DFT results

Cl3 Fe1 (space group R-3c) by r2SCAN+U => calculated density 3.10 g cm⁻³ [observed: Cl3 Fe1 (molysite, R-3): density = 2.904 g/cm³]
K2 S3 (space group Cmc2_1) by r²SCAN => net spin moment 0.00 μB per atom
B1 Li2 Mg2 N3 (space group P-4m2) by r²SCAN => formation enthalpy -0.96 eV per atom
Cu2NiO4 (space group R3m) by r²SCAN => formation enthalpy -0.79 eV per atom
Gd1 Lu2 O6 Sc1 (space group P-1) by GGA-PBE => formation enthalpy -3.51 eV per atom
Cl1 Cs1 Sr1 Te1 (space group P4/nmm) by r2SCAN+rVV10 (remark: without LO-TO splitting) => highest Γ-point phonon frequency 146 cm^-1
Hf7 O20 Sn3 (space group P2/c) by r2SCANh => calculated bandgap 4.11 eV
monoclinic Cu2SiS3, compare: mixture by DFT-LDA => LDA equilibrium volume 16.57 Å3/atom, LDA formation energy -0.525 eV per atom
Fe2 Ni1 O4 (space group P4_122) by r²SCAN => volume 10.2 Å3/atom
F15 Ni2 Pd3 Rb5 (space group P4/mmm) by r2SCAN+U => volume 15.0 Å3/atom
CuI (space group P-3m1) by HSE => calculated bandgap 2.90 eV [observed: CuI (F-43m): band gap = 2.95 eV (298 K)]
C1 Ca1 F2 O3 Ra1 (space group P6_3/mmc) by r²SCAN => calculated density 5.35 g cm⁻³, energy above the convex hull of competing phases 14 meV atom⁻¹, E_coh 5.75 eV per atom
Hf1 Os2 Si2 (space group I4/mmm) by r²SCAN => formation enthalpy -0.60 eV per atom
Ru1 Te2 (space group P-3m1) by r2SCAN+rVV10 => formation enthalpy -0.13 eV per atom [observed: Ru1 Te2 (Pa-3): formation enthalpy = -121.1 kJ/mol (powder, 298.15 K, Knudsen effusion mass spectrometry at 860-1030 K)]
CoNi3Be4 (space group P4/mmm) by GGA-PBE => calculated bandgap 0.00 eV
Fe2 Ni3 O8 Ti1 (space group P4_332) by a Pourbaix diagram (r2SCAN+U, with tabulated energies of ions and oxides) => peak proportion of atoms other than oxygen and hydrogen passing into solution or the gas phase in the 0.6 to 1.5 V window at pH 14 33 %, Pilling–Bedworth ratio for the O-containing solids formed at the material's least stable point from 0.6 to 1.5 V at pH 14 1.2, maximum aqueous decomposition free energy ΔG_pbx between 0.6 and 1.5 V at pH 14 0.07 eV per atom
Mo2Si4O7(PO4)4 (space group P-1) by r2SCAN+U => net spin moment 0.00 μB per atom
Cr1 F4 O2 V1 (space group P1) by r2SCAN+rVV10 => net spin moment 0.00 μB per atom
Cr2 Li3 O5 (space group P-1) by r2SCAN+U => volume 8.4 Å3/atom
Ba1 F6 Sr2 (space group P-3m1) by HSE => formation enthalpy -4.05 eV per atom
K1 Na2 Ni3 O6 (space group C2/m) by r2SCAN+U => calculated bandgap 0.75 eV
Co8 Ta1 (space group I4/mmm), nonmagnetic calculation by r²SCAN => K0 275 GPa
C1 Co2 Mn1 (space group Cmcm) by r²SCAN => formation enthalpy 0.22 eV per atom
Bi2 Cu1 K1 S4 (space group Cmc2_1) by r2SCAN+rVV10 => net spin moment 0.00 μB per atom
ThCoSi3 (space group I4mm) by r²SCAN => net spin moment 0.00 μB per atom
Li2ZnTiO4 (space group I-4) by HSE => calculated smallest valence-to-conduction band separation at the same k-point 6.47 eV, calculated density 3.54 g cm⁻³, energy above the convex hull of competing phases 30 meV atom⁻¹
NaZnAlAs2 (space group P3m1) by r²SCAN => formation enthalpy -0.58 eV per atom
K5 P4 U1 (space group Cmc2_1) by GGA-PBE => formation enthalpy -0.27 eV per atom
As1 Ca2 Cl1 (space group R-3m) by r²SCAN => optical dielectric constant calculated with r2SCAN 5.24
H10 K2 Li2 Mg3 (space group I4/mmm) by r²SCAN => volume 11.3 Å3/atom
Cr1 S4 Sn1 Tl1 (space group Pm) by r2SCAN+rVV10 => maximum local magnetic moment 2.75 Bohr magnetons, saturation magnetization 0.00 T, E(lowest non-FM order) − E(FM) -19 meV per magnetic atom
LiNbO3-type FeTiO3 by r²SCAN => volume 10.3 Å3/atom [observed: FeTiO3 (R-3): volume = 10.53 Å³/atom (diffraction)]